DFT results

Compound, Symmetry, System, Method, Remark, Result, experiment
wurtzite GaP, P63mc, -, PET-OMat-S (machine-learned potential), -, c44 39.48 GPa; polycrystalline Poisson's ratio ν (Hill average) 0.245; Vickers hardness (empirical model) 7.137 GPa; aggregate compressional wave velocity V_P 5.914 km/s; transverse elastic wave velocity in the polycrystal 3.438 km/s; Debye temperature derived from elastic moduli 412.2 K, "GaP (F-43m): Poisson's ratio = 0.305 (298 K), longitudinal speed of sound = 6.3 km/s, transverse speed of sound = 3.75 km/s; GaP (zincblende, F-43m): Knoop hardness = 964 kgf/mm², Debye temperature = 468 K"
cubic Na2 O1, No. 225, +1.6% biaxial strain in the (110) plane, GGA-PBEsol, -, cell volume per atom 14.4 Å3/atom, unstrained Na2 O1 (Fm-3m): volume = 14.25 Å³/atom (diffraction)
tetragonal Mo1 N1 Ta1, No. 129, -, LDA, -, average DOS within approximately ±0.2 eV of the Fermi level 0.260 states/eV per atom, -
hexagonal Cr1 Hf1 N2, No. 174, on the lattice of HfMoN2, GGA-PBE, doubtful, average DOS within approximately ±0.4 eV of the Fermi level 0.520 states/eV per atom, -
trigonal Hf1 S1 Se1, No. 156, -, LDA, -, wavenumber of the lowest-lying optical phonon at the Brillouin zone centre (negative if imaginary) 110.1 cm^-1, -
monoclinic Hg3 Mg1 S3 Se1, No. 6, -, PET-MAD-S 1.6 (machine-learned potential), -, G_VRH 14.58 GPa; VRH Young's modulus 40.03 GPa, -
WMoSe2Te2, P3m1, -, HSE06@PBE, -, calculated electronic band gap 1.00 eV, -
orthorhombic Ge4 Mo2 Si4 Ta1 W1, No. 44, at 5 GPa, GGA-PBE, -, a 4.622 Å; cell parameter along the b axis 9.245 Å; c 8.087 Å; crystal density 9.222 g/cm³; average nearest-neighbor distance 2.647 Å; minimum first-shell distance around Ge 2.650 Å, -